Calculated properties

When a Mn atom occupying a Cu lattice site (Mn_Cu) in L21 InCu₂Sc (substitution level 1/16) is calculated with MACE-MPA-0 (machine-learned potential), the energy of substitution is 0.91 eV.

We ran PBE on a (100)-oriented theta-Al₂O₃ surface in C2/m (t_film = 11.6 Å) and found that its E_vac − E_CBM is 2.68 eV. Experiment gives Al2O3 (phase not stated) an electron affinity of 1.92 eV.

We ran LDA on HfGeO4 in I41/a and found that its computed min. direct gap is 4.200 eV.

We ran MS2 on a neutral Au vacancy (2-fold site) in CsAuBr3 perovskite in I4/mmm (30-atom cell) and found that its computed maximum gap around the Fermi energy is 1.218 eV and its computed occupied-unoccupied gap is 0.000 eV. Experimentally, undoped CsAuBr3 (distorted perovskite, I4/mmm) has an optical gap of 1.6 eV (optical reflectivity).

When Al in Fm3̄m is calculated with PBE+D3(BJ), the Poisson's ratio (Voigt–Reuss–Hill average) is 0.320, the isotropic aggregate VP is 6.814 km/s, the shear sound speed (polycrystalline) is 3.510 km/s and the θD from elastic constants is 466.9 K. In experiments on it, the Poisson's ratio is 0.34 (bulk), the longitudinal speed of sound is 6320 m/s (acoustic wave velocities), the transverse speed of sound is 3.04 km/s (polycrystal, 295 K) and the Debye temperature is 390 K (fcc, calorimetric, approximate).

We ran MACE-MPA-0 (machine-learned potential) on a (001)-oriented Au₂Ti surface in I4/mmm (t_film = 8.5 Å) and found that its surface formation energy is 1.23 J/m².

We ran GFN1-xTB (tight binding) on InSb₂Ga₆Al₃P₁₂ in C2 and found that its V/N is 22.7 A^3/atom.

When ordered Ta₀.₅Nb₀.₅P in Pc is calculated with PBEsol, the NbP–TaP mixing energy (I41md endmembers as reference) is -1.586 meV atom⁻¹.

When a sheet of Hg2GeO4 in Fddd (2 layers) is calculated with PBE+D3, the computed energy gap is 2.24 eV.

We ran LDA on GaInAsSb in R3m and found that its V/N is 27.7 A^3/atom.

When a nanosheet of Sn₂H is calculated with PBEsol, the computed min. direct gap is 0.425 eV.

When a nanosheet of orthorhombic SnSe in Pnma (3-layer slab) is calculated with rev-vdW-DF2, the ionization energy is 4.54 eV. Experiment gives SnSe (orthorhombic (GeS-type, Pnma)) an ionisation energy of 4.92 eV ((100) face, XPS secondary cut-off).

When a neutral vacant N site (Va_N) (site 3 of 3) in ordered In₀.₄Al₀.₆N in R3̄m (periodic cell with 40 atoms) is calculated with PBE, the average outward displacement of the defect's nearest neighbors is 0.050 Å and the max. displacement of host atoms is 0.053 Å.

When the (111) surface of diamond cubic Si in Fd-3m (12.6 Å film, hydrogen-capped) is calculated with r2SCAN, the E_vac − E_CBM is 3.71 eV.

We ran r2SCAN on a sheet of SnSSe in P3m1 (3 layers) (remark: doubtful) and found that its ionization energy is 6.57 eV.

We ran PBEsol on the (110) surface plane of orthorhombic tridymite (SiO₂) in C222₁ (t_film = 4.4 Å) and found that its computed energy gap is 5.34 eV. As measured, bulk SiO2 (phase not stated) has a band gap of 9.0 eV (indirect).